Calculated properties

r²SCAN, at 300 K with vibrations gives lanthanum hexaboride [Pm$\bar{3}$m, #221] an equilibrium volume at room temperature (r2SCAN + phonons) of 10.36 Å^3/atom. Experiment gives it a volume of 10.26 Å³/atom (diffraction).
r²SCAN, at 300 K with vibrations gives O$_{19}$Os$_{6}$Sr$_{4}$ [I23, #197] an equilibrium volume at room temperature (r2SCAN + phonons) of 13.54 Å^3/atom.